Calculated properties

LAK predicts that hexagonal MoReTe4 [P-6m2, hexagonal] has a net magnetic moment μ of 0.17 μB/atom. DFT-HSE06 gives trigonal Cr5Te8 [P-3m1, trigonal] a net magnetic moment μ of 1.13 μB/atom. Experiment gives CrTe1.6 (alloy, C2/m) a saturation moment per atom of 0.9231 μB (saturation magnetization). DFT-r2SCAN predicts that monoclinic Li2CoV3O10 [Pm, monoclinic] has a net magnetic moment μ of 0.25 μB/atom. DFT-PBE predicts that VSbO2Se2 [Cmmm] has a net magnetic moment μ of 0.00 μB/atom.